Calculated properties

potassium heptafluoroniobate in P2₁/c
functional: r2SCAN meta-GGA
cell volume per atom: 15.6 Å³/atom
experimental value: volume 15.75 Å³/atom (diffraction)

Ag₂VO₂(AsO₄) in P-1
functional: r2SCAN meta-GGA
hole mass m_h at 17 degrees from [01−1]: 3.6 mₑ
hole mass m_h at 16 degrees from [101]: 4.3 mₑ
hole mass m_h at 7 degrees from [1−1−1]: 14 mₑ

K₂MgCdAs₂ in P-4m2
functional: r²SCAN+rVV10
nearest-neighbour Cd–As distance: 2.75 Å
nearest-neighbour Mg–As distance: 2.75 Å
nearest-neighbour K–As distance: 3.42 Å

La₂PdCuZn₄ in Amm2
functional: r2SCAN meta-GGA
elastic tensor component C44: 19.2 GPa
elastic tensor component C55: 22.9 GPa
elastic tensor component C66: 52.9 GPa

Rb₃SbSe₄ in I-43m
functional: HSE06 hybrid DFT
calculated smallest direct gap: 2.57 eV
calculated electronic band gap E_g with SOC included: 2.52 eV
calculated SOC-corrected minimum direct gap: 2.52 eV

Ni₂HfGeO₆ in R3
functional: r²SCAN+U
magnitude of the Ni spin magnetic moment with spin-orbit coupling: 1.67 μB

Zn5Al3 in Cmmm
functional: r2SCAN meta-GGA
G-modulus: 24.7 GPa
Young's modulus E: 67.8 GPa
Poisson's ratio: 0.37
calculated density: 5.61 g/cm^3
incompressibility K: 88.4 GPa
universal anisotropy factor A_U: 4.8

IrP₃O₉ in Cc
functional: r2SCAN meta-GGA
E above hull: 16 meV per atom
cohesive energy: 5.22 eV per atom
calculated density: 4.44 g/cm^3
heat of formation with spin-orbit effects included: -1.933 eV per atom

RbCuCl3 in Pbcn
functional: r²SCAN+rVV10
energy separation to the next valence band of the same spin: 0.00 eV

Sr₂Ni₂Ag in Immm
functional: r2SCAN meta-GGA
bare Drude plasma energy: 3.59 eV
lowest unscreened intraband plasma energy over electric-field directions: 3.11 eV
lowest volume plasmon energy E_p: 7.16 eV
localized surface plasmon resonance quality factor −ε_1/ε_2 at 633 nm: 0.08
solar absorptance of an opaque sample: 46 %
VLT (10 nm film): 31 %

CsCrP₂Se₃S₄ in C2
functional: r²SCAN+rVV10 shifted to the HSE06 gap
refractive index for 589 nm light polarised parallel to the c-axis: 2.35
refractive index along the b axis at 589 nm: 2.53
refractive index n at 589 nm for polarisation normal to (100): 2.67

Ba₃Zn₈Al₃ in Immm
functional: r2SCAN meta-GGA
calculated electronic band gap: 0.00 eV

C16H6S6 in C2/c
functional: r²SCAN+rVV10 shifted to the HSE06 gap
calculated optical absorption onset relative to E_g: 0.25 eV
E_onset (direct absorption, α = 10/μm): 2.35 eV
direct-transition absorption coefficient α(589 nm): 0.00 per μm
ideal solar cell efficiency η (thickness L = 0.5 μm, direct absorption): 13.1 %

HoSeF in Pnma
functional: HSE06 hybrid DFT
remark: 4f levels left out
calculated electronic band gap: 3.80 eV

CaLaNi2Ge4 in Amm2
functional: r2SCAN meta-GGA
bulk modulus: 92 GPa

Ba4Sr3 in I4/mmm
functional: r2SCAN meta-GGA
saturation magnetization: 0.007 T
spin polarization ratio at the Fermi level: 25 %